crystal, symmetry, case, measured, method, result
KYSe2, R-3m, -, -, DFT-HSE06, "theoretical smallest direct band-gap energy Eg,dir 3.67 eV; theoretical fundamental gap including spin–orbit effects 2.62 eV"
Hf4ReMnIr2, R-3m, -, -, DFT-r2SCAN, G 109 GPa; elastic modulus 280 GPa
AcWO4Cl, P21/c, -, -, DFT-r2SCAN, G 29 GPa; elastic modulus 77 GPa
Ce7Y2Pt2Pa2O24, Imm2, (132) facet, -, DFT-r2SCAN, adsorption energy E_ads of NH3 on a surface metal or metalloid cation -2.39 eV
Mo3Ge2N2, Pbcm, -, -, DFT-r2SCAN, density ρ 8.43 g cm⁻³; crystal binding energy relative to isolated atoms 4.94 eV atom⁻¹; D(EF) 0.554 per eV per atom
TaRh2B2, P31, -, -, DFT-r2SCAN, theoretical bandgap energy 0.00 eV
Sm2HfN3, P2_1/m, -, -, DFT-r2SCAN, compression modulus 192 GPa
InSi23, Pm-3n, -, -, DFT-r2SCAN, compression modulus 83 GPa
Zr20Cd7Ga5N12, P3m1, (0001) surface, -, DFT-r2SCAN, surface energy 0.82 J m-2
Ba4Sn2RuO10, I4/mmm, -, -, DFT-r2SCAN, G 74 GPa; elastic modulus 188 GPa
SrPbPt2O6, P21/m, -, -, DFT-r2SCAN, formation energy -1.25 eV atom⁻¹
Sc6Zr2C7, Fm-3m, -, -, DFT-r2SCAN, density ρ 4.27 g cm⁻³; energy above the convex hull of competing phases 107 meV per atom; crystal binding energy relative to isolated atoms 6.54 eV atom⁻¹; D(EF) 0.30 per eV per atom
PbBi6O8(SO4)3, P-1, -, -, DFT-HSE06, theoretical bandgap energy 1.85 eV
Ta4Rh3, P6/mmm, (10-13) facet, -, DFT-r2SCAN, work function Φ 4.20 eV
Sr2Hf3N5, R-3m, -, -, DFT-r2SCAN, density ρ 9.50 g cm⁻³; energy above the convex hull of competing phases 7 meV per atom; crystal binding energy relative to isolated atoms 6.34 eV atom⁻¹; D(EF) 0.15 per eV per atom
Zr2As, I4/mmm, -, -, r²SCAN+rVV10, G 55 GPa; elastic modulus 144 GPa
CuSc2AsS2, R3m, -, -, r²SCAN+rVV10, compression modulus 93 GPa
CsKAgNbS4, C2/c, -, -, "r²SCAN, without spin-orbit coupling, at 300 K", DOS effective mass of electrons mde 4.45 m₀; hole DOS mass 4.80 m₀
Mg4CdS5, I4/m, "(001) facet, atoms: as cut", -, DFT-r2SCAN, semi-local DFT ionization potential (IP) 4.92 eV; semilocal electron affinity χ = E_vac − EC 2.37 eV
Mn4Fe6Hg3, P-4m2, -, -, DFT-r2SCAN, maximum magnetic moment on an individual atom 3.76 Bohr magnetons; spontaneous magnetization 0.00 T; magnitude of the spin polarisation of the Fermi-level density of states 0.00 %; min(E_non-FM) − EFM -52 meV per magnetic atom
gallium sesquitelluride, Cc, -, -, DFT-HSE06, V/N 32.2 Å3/atom
trimanganese bis(orthophosphate), P2_1/c, -, volume 12.00 Å³/atom (diffraction), r²SCAN+U, V/N 12.3 Å3/atom
SrLa2Cu2ZnTe3Se3, Cm, -, -, r²SCAN+rVV10, V/N 28.7 Å3/atom
Ti3MoTe3O2F16, P1, -, -, r²SCAN+rVV10, theoretical bandgap energy 2.30 eV